Calculations on BeFeF5 (space group C2/c) with r2SCAN+U yield a transport spin polarization for the optimal current direction of 0.0 %, a max. AM spin splitting of 0.00 eV, an average altermagnetic spin splitting of 0.000 eV and a stabilization energy of the best altermagnetic state over the best non-altermagnetic state of -0.5 meV per magnetic atom.
With DFT (r2SCAN), we obtain for Eu3Ir4Ge4 (space group I-43m) a maximum atomic magnetic moment μ_max of 6.76 μ_B, a magnetic polarization J of 0.00 T, an absolute spin polarisation at the Fermi level of 0.0 % and a FM stabilisation energy against the most favourable competing order of -4 meV per magnetic atom.
With r2SCAN+U, we obtain for Li6Mn7O16 (space group C2/m) a formation energy from the elements of -2.0 eV per atom.
Calculations on SnNb3S6 (space group R-3m) with DFT (r2SCAN) yield a calculated electronic band gap of 0.0 eV.
Calculations on NaCaGa4As4 (space group P-3m1) with DFT (r2SCAN) yield a volume per atom of 23 A^3/atom.
Calculations on Mg3Ir3Ga2 (space group R3m) with DFT (r2SCAN) yield a total magnetic moment per atom of 0.0 Bohr magnetons per atom.
With r2SCAN+rVV10, we obtain for Ca6N (space group R-3) a formation energy from the elements of -0.4 eV per atom.
Calculations on Li2MnF4 (space group Fd-3m) with DFT-PBE yield a ρ of 3.06 g cm⁻³, a decomposition energy ΔE_d (compound minus competing phases) of 32 meV atom⁻¹ and an atomisation energy per atom of 4.33 eV per atom.
In experiments on SrC2 (I4/mmm), the density is 3.19 g/cm³ (pycnometry). Calculations on tetragonal strontium acetylide with DFT (r2SCAN) yield a ρ of 3.24 g cm⁻³ and an atomisation energy per atom of 5.81 eV per atom.
Calculations on HfCuSiAs (space group P4/nmm) with DFT (r2SCAN) yield a shear elastic modulus of 81 GPa and a Young's modulus of elasticity of 203 GPa.
With DFT (r2SCAN), we obtain for A15 Mo3Ge (space group Pm-3n) a shear elastic modulus of 127 GPa and a Young's modulus of elasticity of 327 GPa.
With DFT (r2SCAN), we obtain for KCuMnF6 (space group C2/c) (remark: the magnetic order is undecided) a maximum atomic magnetic moment μ_max of 3.17 μ_B, a magnetic polarization J of 0.00 T and a FM stabilisation energy against the most favourable competing order of -45 meV per magnetic atom.
With DFT (r2SCAN), we obtain for FrRbHfF6 (space group P3m1) a volume per atom of 19 A^3/atom.
With DFT (r2SCAN), we obtain for CaGa2 (space group P63/mmc) a shear elastic modulus of 48 GPa and a Young's modulus of elasticity of 112 GPa.
Calculations on CoTa2O6 (cobalt(II) tantalate) (space group Fddd) with r2SCAN+U yield a bulk modulus of 185 GPa.
With r2SCAN+D4, we obtain for S2Cl2 (space group Fdd2) a formation energy from the elements of -0.2 eV per atom.
Measurements on WCoB (Pnma) find a volume of 10.20 Å³/atom (diffraction). With DFT (r2SCAN), we obtain for WCoB (space group Pnma) a volume per atom of 10 A^3/atom.
Calculations on ordered K0.5Li0.5MgH3 (space group C2/m) with hybrid DFT (HSE06) yield a formation energy from the elements of -0.3 eV per atom.
With DFT (r2SCAN), we obtain for TaW5BeGe (space group Pmm2) a formation energy from the elements of 0.1 eV per atom.
Calculations on Cs2GeI2Br4 (space group I4/mmm) with DFT (r2SCAN) yield a total magnetic moment per atom of 0.0 Bohr magnetons per atom.
With hybrid DFT (HSE06), we obtain for KSc2InSe4 (space group P63/mmc) a calculated electronic band gap of 1.5 eV.
Calculations on CuF3 (copper trifluoride) (space group R-3c) with DFT-PBE yield a ρ of 4.09 g cm⁻³, a decomposition energy ΔE_d (compound minus competing phases) of -86 meV atom⁻¹ and an atomisation energy per atom of 3.10 eV per atom.
Calculations on Mn4As2Te (space group R-3m) (transition: Néel) with r2SCAN+rVV10 fit to orders, mean field yield a mean-field Néel temperature T_N from energy mapping of 812 K.
With DFT-PBE, we obtain for Rb2BeCl4 (space group P21/m) a ρ of 2.43 g cm⁻³, a decomposition energy ΔE_d (compound minus competing phases) of -71 meV atom⁻¹ and an atomisation energy per atom of 3.41 eV per atom.